Simulation summary

[revPBE] cinnabar HgTe: bulk modulus = 23 GPa; vs expt.: HgTe (F-43m): bulk modulus 47.59 GPa
[DFT (PBE)] ordered Ba0.5Sr0.5ZrO3 [P4/mmm, #123]: bulk modulus = 152 GPa
[DFT (PBE)] Mn1 S2 Zn1 [Cm, #8]: bulk modulus = 62 GPa
[MACE-MPA-0 (machine-learned potential)] Cu1 Mg2 O4 Zn1 [P4mm, #99]: bulk modulus = 160 GPa
[r2SCAN meta-GGA] rock-salt ZrN [Fm-3m]: bulk modulus = 265 GPa; vs expt.: bulk modulus 248 GPa
[EAM (force field)] Fe5 Ni3 [Cmmm, #65] (remark: doubtful: it relaxed to a cell whose proportions differ from the given one's by over 8%): bulk modulus = 151 GPa
[DFT (PBEsol)] SiGe [R-3m], on the lattice of SiSn: bulk modulus = 20 GPa
[SevenNet-l3i5 (machine-learned potential)] ordered PtNi3Ge0.5Si1.5 [Pm, #6] (remark: doubtful: it relaxed to a cell whose proportions differ from the given one's by over 8%): bulk modulus = 174 GPa
[GFN1-xTB (tight binding)] Ga2 In1 P3 [I-4m2, #119]: bulk modulus = 72 GPa
[r2SCAN meta-GGA] Al1 As2 Ga2 Sb1 [P3m1, #156]: bulk modulus = 66 GPa
[MACE-MPA-0+D3(BJ) (machine-learned potential)] Se2 Zr1 [P-3m1, #164]: bulk modulus = 30 GPa
[DFT (PBE)] C1 O4 Ti1 [I41/amd, #141]: bulk modulus = 185 GPa
[MACE-MPA-0+D3(BJ) (machine-learned potential)] Ge1 O3 Pb1 [Cmcm, #63]: bulk modulus = 113 GPa; vs expt.: Ge1 O3 Pb1 (Pm-3m): bulk modulus 196 GPa (powder, Birch-Murnaghan fit to diamond-anvil-cell P-V data)
[DFT (PBE)] Ag: bulk modulus = 92 GPa; vs expt.: bulk modulus 100.7 GPa (298 K, isothermal)
[PET-MAD-S 1.6 (machine-learned potential)] Au4 In1 Sn1 [C2, #5] (remark: doubtful): bulk modulus = 87 GPa
[PET-OMat-S (machine-learned potential)] Ca3 Gd2 Mg3 [R-3m, #166]: bulk modulus = 26 GPa
[SevenNet-0 (machine-learned potential)] Cd1 Mg3 S6 Zn2 [Pm, #6]: bulk modulus = 58 GPa
[PET-OMat-S (machine-learned potential)] HgS [P63mc], started as P63mc (form 2): bulk modulus = 48 GPa; vs expt.: HgS (phase not stated): bulk modulus 68.6 GPa
[DFT (PBE)] Tc [Fm-3m, #225]: bulk modulus = 300 GPa; vs expt.: Tc (hcp, P63/mmc): bulk modulus 281 GPa (polycrystal, 298 K)
[EAM (force field)] Fe2CoPd [P4/mmm]: bulk modulus = 158 GPa
[SevenNet-0 (machine-learned potential)] Cu4 Ge1 Hg1 Zr4 [Cmmm, #65]: bulk modulus = 136 GPa
[PET-OMat-S (machine-learned potential)] Al1 Ga1 In1 Sb3 [P3m1, #156]: bulk modulus = 42 GPa
[DFT (PBEsol)] ordered NaIn0.5Ga0.5 [F-43m, #216]: bulk modulus = 28 GPa
[MACE-MPA-0 (machine-learned potential)] AlB2PAs2 [P3m1]: bulk modulus = 87 GPa